{"compound": "Sc2C3N6", "space_group": "R-3c", "system": "Ge replacing C, 1 in 12", "method": "DFT (PBEsol)", "theoretical largest gap near EF [eV]": 2.652, "theoretical gap between the highest occupied and lowest unoccupied levels [eV]": 2.652}
{"compound": "ZnSnO3", "space_group": "R32", "system": "neutral Sn interstitial, 40-atom cell", "method": "r²SCAN+D3(BJ)-ATM", "theoretical largest gap near EF [eV]": 0.975, "theoretical gap between the highest occupied and lowest unoccupied levels [eV]": 0.937, "expt.": "undoped ZnSnO3 (R-3): optical gap = 3.7 eV (at an unstated temperature, by optical absorption)"}
{"compound": "Ge", "space_group": "P-3m1", "system": "Ti on a lattice site, 1 in 36", "method": "HSE06 hybrid DFT", "theoretical largest gap near EF [eV]": 0.734, "theoretical gap between the highest occupied and lowest unoccupied levels [eV]": 0.734}
{"compound": "WO3", "space_group": "P-421m", "system": "In substituting for W, 1 in 8", "method": "DD-RSH-CAM", "remark": "doubtful", "theoretical largest gap near EF [eV]": 2.284, "expt.": "undoped WO3 (P21/c): band gap = 2.76 eV"}
{"compound": "ordered ZnS0.75Te0.25", "space_group": "P-4m2", "system": "neutral Te vacancy, 32-atom cell", "method": "HSE06 hybrid DFT", "theoretical largest gap near EF [eV]": 1.915, "theoretical gap between the highest occupied and lowest unoccupied levels [eV]": 1.915}
{"compound": "CaCoS2O8", "space_group": "C2/m", "method": "r²SCAN0", "theoretical largest gap near EF [eV]": 6.585, "theoretical gap between the highest occupied and lowest unoccupied levels [eV]": 6.585, "largest single-site spin moment (m_max) [Bohr magnetons]": 2.735}
{"compound": "Ga3AlAsSb3", "space_group": "Pmm2", "system": "Pb substituting for Ga (next to 4 Sb), 1 in 12", "method": "HSE06 hybrid DFT", "theoretical largest gap near EF [eV]": 0.521, "theoretical gap between the highest occupied and lowest unoccupied levels [eV]": 0.000}
{"compound": "CdIn2S2Se2", "space_group": "C2", "method": "r2SCAN meta-GGA", "theoretical largest gap near EF [eV]": 1.660, "theoretical gap between the highest occupied and lowest unoccupied levels [eV]": 1.660, "expt.": "CdIn2S2Se2 (phase not stated): band gap = 1.95 eV (298 K)"}